crystal	symmetry	case	functional	remark	ΔHf [eV per atom]	measured
ScGaAl2N4	P3m1	-	DFT-PBEsol	-	-1.29	-
Au2Ga	P63/mmc	-	DFT-PBEsol	-	-0.13	-
KTaO3	Pm-3m	started as P4/mbm	r2SCAN+rVV10	doubtful: it includes the strain energy of another functional's geometry	-3.01	formation enthalpy -1408 kJ/mol (perovskite, powder, calorimetry)
CeNi4Si	Cmmm	-	MACE-MPA-0 (machine-learned potential)	-	-0.59	-
ordered MoS0.5Se1.5	P-3m1	-	SevenNet-l3i5 (machine-learned potential)	doubtful: it includes the strain energy of another functional's geometry	-0.70	-
PCl5	P21/c	-	DFT (LDA)	doubtful: it includes the strain energy of another functional's geometry	-0.76	PCl5 (P4/n): formation enthalpy -106 kcal/mol, or -0.7661 eV/atom (relative to white phosphorus)
Y3Sc2InN6	P3m1	-	PET-OMAD-S (machine-learned potential)	-	-1.57	-
ZrSSe	-	ultrathin sheet	PET-OMAD-S (machine-learned potential)	-	-1.45	-
Cr3Co3Ir2	P-6m2	-	RPBE	doubtful: it includes the strain energy of another functional's geometry	0.04	-
YbNb2O6	P4/mmm	-	MACE-MPA-0 (machine-learned potential)	-	-2.93	-
NdNiB2	Pnma	-	DFT-PBE	-	-0.32	-
tetragonal Cs2AgF4	-	-	SevenNet-l3i5 (machine-learned potential)	-	-2.15	-